First-principles data

Cd2SeTe (P4/mmm) | MACE-MPA-0 (machine-learned potential) | E$_{f}$: -0.37 eV/atom
fluorite silica | PBE | volume: 8.0 A^3/atom [experiment: SiO2 (P3221): volume 12.55 Å³/atom (diffraction)]